First-principles data

With DFT (PBEsol), we obtain for B3 BeTe a volume per atom of 22.0 Å^3/atom.
With HSE06 hybrid DFT, we obtain for SrTi₂O₅ (space group Pmmn) a calculated energy gap of 4.86 eV.
With HSE06 hybrid DFT, we obtain for Li₅Si₂B₁₂ (space group C2) a calculated energy gap of 0.00 eV.
With HSE06 hybrid DFT, we obtain for KTaO₃ (space group Pm-3m) (temperature: 300) a phonon thermal conductivity in the direction of highest conductivity at 300 K from HSE06 Boltzmann transport calculations of 6.58 W/(m K), a mean phonon thermal conductivity κph at 300 K for isotopically pure material (Boltzmann transport, HSE06) of 6.60 W/(m K), a relative contribution of four-phonon processes to the scattering of heat-carrying modes at 300 K, from the Boltzmann transport equation with HSE06 of 31.3 %, a phonon mean free path at 50% cumulative lattice thermal conductivity at 300 K (BTE, HSE06) of 3.7 nm, a κL along a at 300 K (HSE06, BTE) of 6.58 W/(m K) and a lattice thermal conductivity κb at 300 K from HSE06 BTE calculations of 6.58 W/(m K). As measured, it has a thermal conductivity of 13.1 W/(m K) (300 K).
Calculations on TlGaAl2As4 (space group I-4) with HSE06 hybrid DFT yield a calculated energy gap of 1.39 eV.
With harmonic phonons (r2SCAN, with PBEsol+U's Born charges), we obtain for MgNi₃O₄ (space group Pm-3m) a lowest Γ-point optical phonon frequency (r2SCAN, negative if imaginary) of 181 cm⁻¹, a highest zone-centre mode frequency from r²SCAN, neglecting LO–TO splitting of 508 cm⁻¹, a lowest r2SCAN vibrational frequency among modes that double the unit cell (negative for an imaginary mode) of 138 cm⁻¹, a phonon ω_min (r2SCAN, negative if imaginary, else 0) of 0 cm⁻¹, a highest lattice vibrational frequency from the r2SCAN meta-GGA of 607 cm⁻¹ and an avg. phonon freq. (DFT, r2SCAN) of 340 cm⁻¹.
With r2SCAN+U, we obtain for Mn₂Ga₃CrO₈ (space group R-3m) a maximum zone-center phonon frequency without the nonanalytic correction of 695 cm⁻¹, a relative contribution of the strongest band to the total infrared intensity of 17 %, an IIR of the most intense line of 1501 km/mol per formula unit and a total IR intensity per unit volume of 58.25 km/mol per Å³.
Calculations on the (201) surface of BaMg2Bi2 (space group Pnma) with r2SCAN meta-GGA yield a specific surface energy of 0.51 J/m².
Calculations on CdSnN₂ (space group R-3m) with HSE06 hybrid DFT yield a calculated energy gap of 0.87 eV.
Calculations on BaPd₂CdSn (space group P4/nmm) with r2SCAN meta-GGA yield a total magnetic moment per atom of 0.00 μB per atom.
With r2SCAN+DMFT at 600 K with a fixed double counting, paramagnetic, with an assumed rate for phonons, we obtain for CaDy₃CrMn₃B₁₆ (space group Pm) (double counting: fixed, bands: r2scan, kelvin: 600) a ρ_DMFT(600 K) of 323 μΩ·cm.
With r2SCAN meta-GGA, we obtain for the (021) surface of GdFeNi₂Cu₂ (space group Cmmm) a specific surface energy of 1.83 J/m².
With r2SCAN+rVV10, we obtain for the (10-10) surface of LiBa₆ScTe₄S₆ (space group P-3) a specific surface energy of 0.39 J/m².
With r2SCAN+rVV10, we obtain for Hf4NbRhBi2 (space group I4/mcm) a total magnetic moment per atom of 0.00 μB per atom.
With DFT (PBEsol), we obtain for Zr₂Rh (space group I4/mmm) a formation energy from the elements of -0.56 eV per atom.
With perturbation theory (r2SCAN), we obtain for ordered Sn₀.₇₅Ge₀.₂₅Se (space group Pm) (temperature: 900, bands: hse06, carriers: electrons, doping: 19) an optical dielectric constant (AMSET input) of 14.7.
Calculations on La2AgAuO6 (space group C2/m) with r2SCAN meta-GGA yield a ρ_calc of 7.40 g/cm³, a decomposition energy (negative if stable) of 91 meV/atom and a cohesive energy Ec of 5.07 eV per atom.
With optB86b-vdW, we obtain for Ba₁₆CuZn₃Ga₄N₁₆ (space group P-1) a ρ_calc of 5.56 g/cm³, a decomposition energy (negative if stable) of 35 meV/atom and an electronic DOS g(EF) of 0.25 per eV per atom.
Calculations on BaIrF₆ (space group R-3) with HSE06 hybrid DFT yield a dominant Raman peak frequency from the HSE06 hybrid functional of 632 cm⁻¹, a HSE06 Raman efficiency of the most intense line above 50 cm⁻¹ of 84.8 10⁻⁹ per cm and steradian, a HSE06-calculated total Raman efficiency S_tot for shifts above 50 cm⁻¹ without LO lines of 224.4 10⁻⁹ per cm and steradian, a fraction of the total integrated Raman intensity in the strongest peak (HSE06) of 38 % and a highest Γ-point phonon frequency without LO–TO splitting (HSE06) of 632 cm⁻¹.
With r2SCAN meta-GGA, we obtain for NaCa₂AlSe₄ (space group Pmn2₁) a ρ_calc of 3.64 g/cm³, a decomposition energy (negative if stable) of 60 meV/atom and a cohesive energy Ec of 4.09 eV per atom.
Calculations on Sr₃Cu₄O₈ (space group P2₁/c) with r2SCAN+U yield a maximum local moment m_max of 0.64 μB, a μ_0M_s of 0.00 T and a magnetic energy difference ΔE = E_other − EFM (lowest-energy other order) of -13 meV per magnetic atom.
With Boltzmann equation in PET-MAD, on a structure that the potential relaxed and DFT didn't, we obtain for ZnBe₂Te₃ (space group Imm2) (temperature: 300) a κC/(κP + κC) at 300 K (phonon BTE, ML potential) of 0.38 %, a 4-phonon scattering normalised by total scattering for heat-transporting modes at 300 K (phonon Boltzmann equation, MLFF) of 8.3 %, a Λ50 at 300 K (phonon BTE, MLIP) of 221.2 nm, a κ_lat (a axis, 300 K, MLIP-BTE) of 19.95 W/(m K), a bb component of the lattice thermal conductivity tensor at 300 K (BTE with MLIP force constants) of 24.42 W/(m K) and a c-axis κ_lat at 300 K from Boltzmann transport with a machine-learned force field of 21.99 W/(m K).
With r2SCAN+rVV10, we obtain for the (11-2) surface of Cs2CdSnTe4 (space group C2/c) a specific surface energy of 0.23 J/m².
Calculations on MgCu2Ga (space group P63/mmc) with r2SCAN meta-GGA yield a bulk elastic modulus of 97 GPa.